DFT results

formula  symmetry  case  method  result
Si2BAs  R3m  -  DFT (r2SCAN)  density ρ 3.48 g/cm³; formation energy ΔE_cp relative to the most competing phases 193 meV/atom; E_coh per atom 4.52 eV per atom
LiNbO3-type PbNiO3  -  -  r²SCAN+U  V/N 11.8 Å³ per atom
In3PTe3(100) surface  Cm  -  DFT (r2SCAN)  surface energy 0.35 J/m^2
PtSiSb  Pbca  -  r²SCAN+rVV10  shear elastic modulus 88 GPa; E 218 GPa
Y6Bi17VO36  P1  NM calculation  DFT (r2SCAN)  formation enthalpy -1.91 eV per atom
Na2ReBr6  R-3  -  hybrid DFT (HSE06)  theoretical E_g^dir 2.86 eV
uzonite (As4S5)  -  Au_i  the study of a defect in DD-RSH-CAM (on r²SCAN+rVV10's structures)  donor ionisation energy E_C − E_D calculated with DD-RSH-CAM 0.58 eV; acceptor charge transition level (CTL) of the defect above E_V in DD-RSH-CAM 2.38 eV; deepest defect level from the nearest band edge (DD-RSH-CAM) 0.58 eV
TlBiSe2  I41/amd  NM calculation  DFT (r2SCAN)  V/N 29.3 Å³ per atom
double perovskite La2NiTiO6  -  -  r²SCAN+U  magnetic moment 0.00 μB/atom
Ca7Zn24PdO32  P1  -  B3LYP  density ρ 4.76 g/cm³; formation energy ΔE_cp relative to the most competing phases 99 meV/atom
BiGaTe  Pnma  -  r²SCAN+rVV10  formation enthalpy -0.25 eV per atom
Ba5Nb4O15(01-13) surface  P-3m1  -  DFT (r2SCAN)  non-dissociative H2 adsorption energy with the r2SCAN functional -0.13 eV
Ca2Ti3O8  C2/m  -  hybrid DFT (HSE06)  magnetic moment 0.00 μB/atom
CuCdInSe3(105) surface  I-42d  -  r²SCAN+rVV10  surface energy 0.56 J/m^2
Y16TiMo15O48  P-1  -  DFT (r2SCAN)  density ρ 6.31 g/cm³; formation energy ΔE_cp relative to the most competing phases 152 meV/atom; E_coh per atom 6.49 eV per atom
TiAs2O7  C2/c  -  the study of doping limits (r²SCAN, against HSE06's band edges)  n-type doping limit (E_CBM − E_F) 0.33 eV
Ca2MgO3  P-3m1  neutral O vacancy, O-rich  DFT (r2SCAN)  formation enthalpy 7.13 eV
KBaAsO4  Pnma  -  G0W0 from r²SCAN (with r²SCAN's spin-orbit coupling added)  smallest direct bandgap in single-shot GW (G₀W₀) with spin–orbit effects 7.23 eV; theoretical offset of the smallest direct gap above the band gap in G0W0 with SOC 0.00 eV
AgZn2InS4(103) surface  I-4  -  r²SCAN+rVV10  surface energy 0.71 J/m^2
SrCoOSe  P63mc  -  hybrid DFT (HSE06)  theoretical band-gap energy 3.18 eV
CuPt15Se16  Fmmm  -  DFT (r2SCAN)  density ρ 10.20 g/cm³; formation energy ΔE_cp relative to the most competing phases 33 meV/atom; E_coh per atom 4.41 eV per atom
Rb2Zn3O4  C2/c  -  a hybrid's calculation of manganese's light (HSE06 ΔSCF on r²SCAN+U's structure, scaled to measurement)  Mn²⁺ emission energy 2.034 eV
YCuOSe(103) surface  P4/nmm  -  DFT (r2SCAN)  surface energy 0.77 J/m^2
LaGa2(10-12) surface  P6/mmm  -  DFT (r2SCAN)  surface energy 1.25 J/m^2